Calculated properties

GGA-PBEsol gives In5N3Sb2 (#166) (with the lattice vectors of In5N3As2) a min. optical phonon freq. at Γ (imag. as negative) of 50.21 cm^-1.
DD-RSH-CAM predicts that GaSF (#160) (2 GPa) has a calculated direct band gap of 5.814 eV.
r²SCAN predicts that Hf5ZrC (#8) has a formation energy of -0.29 eV per atom.
r²SCAN gives Au2CdHfSe2Te2 (#42) (with the lattice vectors of Ag2CdHfSe2Te2) (remark: without LO-TO splitting) a maximum zone-center phonon frequency (no LO-TO splitting) of 216 cm^-1.
PET-MAD-S 1.6 (machine-learned potential) predicts that Li2ZnSiSe4 (#82) (remark: without LO-TO splitting) has a maximum zone-center phonon frequency (no LO-TO splitting) of 407 cm^-1.
rev-vdW-DF2 gives PtIr (Pmmn) a volume of 14.9 Å^3/atom.
GGA-PBEsol predicts that BaZnBiH (#156) has a calculated direct band gap of 0.408 eV.
Experimentally, Hg0.8Cd0.2Te (alloy, F-43m) has a highest zone-centre phonon of 154.2 cm⁻¹ (film, 30 K, far-infrared reflectivity). GGA-PBEsol predicts that ordered Hg0.8Cd0.2Te (#119) (remark: without LO-TO splitting) has a maximum zone-center phonon frequency (no LO-TO splitting) of 146 cm^-1.
In the lab, Y2C (R-3m) shows a volume of 22.71 Å³/atom (diffraction). r2SCAN+SOC predicts that Y2C electride (R-3m) has a volume of 23.2 Å^3/atom.
SCAN predicts that MoTaC2 (#194) (with the lattice vectors of MoVC2) has an electronic DOS in a window of about ±0.2 eV centered on the Fermi energy of 0.425 states/eV per atom.
LDA gives ZnGa2Te2Se2 (C2) a highest Gamma-point phonon wavenumber of the calculated cell of 240.3 cm^-1.
MS2 gives ordered Ta0.5Nb0.5Al3 (#123) an electronic DOS in a window of about ±0.2 eV centered on the Fermi energy of 0.752 states/eV per atom.
PET-OMat-S (machine-learned potential) predicts that VCuSe2 (#186) has a bulk modulus of 98 GPa.
HSE gives ScAu4 (#87) (+1.6% uniaxial strain parallel to [110]) (remark: without LO-TO splitting) a maximum zone-center phonon frequency (no LO-TO splitting) of 218 cm^-1.
r²SCAN gives WNbGe2Si2 (#8) an average distance from the Nb site to its 10 nearest neighbors of 2.714 angstrom.
GGA-PBEsol gives Cs2K2OI2 (I4/mmm) an effective mass of electrons of 0.33 m₀.
MGGAC predicts that ordered Sn0.5Ge0.25Si0.25 (#12) (remark: doubtful) has an effective mass of electrons of 0.18 m₀.
r²SCAN predicts that ordered LaIn0.5Ga0.5 (#225) has a lattice parameter a of 7.742 angstrom, a mass density of 6.619 g cm⁻³ and a mean NN distance of 3.352 angstrom.
GGA-PBEsol gives CsPSSe2 (#71) a volume of 31.8 Å^3/atom.
r²SCAN predicts that BaV2As2O11 (R-3m) has a formation energy of -2.07 eV per atom.
HSE predicts that Hf4ZnC2S (#187) (remark: doubtful: it includes the strain energy of another functional's geometry) has a formation energy of -1.04 eV per atom.
LDA predicts that ordered Cs2AuSb0.5As0.5 (#38) has a formation energy of -0.57 eV per atom.
In experiments on BaSi2 (orthorhombic, Pnma), the highest zone-centre phonon is 486 cm⁻¹ (film, Raman microscopy). HSE gives BaSi2 (#191) ((11-20)-plane biaxial strain: -1%) (remark: without LO-TO splitting) a maximum zone-center phonon frequency (no LO-TO splitting) of 441 cm^-1.
GW (G₀W₀@HSE06) predicts that CuHg2AlS4 (#82) has a calculated direct band gap of 1.157 eV.
r²SCAN predicts that ordered In0.5Al0.5Ge (#123) (with the lattice vectors of InAlSn2) has a min. optical phonon freq. at Γ (imag. as negative) of -34.47 cm^-1.
GGA-PBEsol predicts that W2Al2S5O3 (#44) (remark: doubtful) has an electronic DOS in a window of about ±0.4 eV centered on the Fermi energy of 0.264 states/eV per atom.
SCAN predicts that RuGaGe (#216) has a volume of 16.3 Å^3/atom.
GGA-PBEsol gives TiTaCr4 (#216) ((110)-plane biaxial strain: -2%) a volume of 12.9 Å^3/atom.
GGA-PBEsol gives CsKScBiSe4 (P2/m) a bulk modulus of 39 GPa.
GGA-PBEsol predicts that ordered Zr0.5Ti0.5TaSi (#99) has a formation energy of -0.64 eV per atom.
GGA-PBEsol predicts that Mg2AsN3 (Cmc21) has an orientationally averaged refractive index in the long-wavelength limit of 2.189.
HSE12s predicts that Mg5Y (#65) (applied [001]–[100] shear of +1.2%) has a min. optical phonon freq. at Γ (imag. as negative) of 138.8 cm^-1.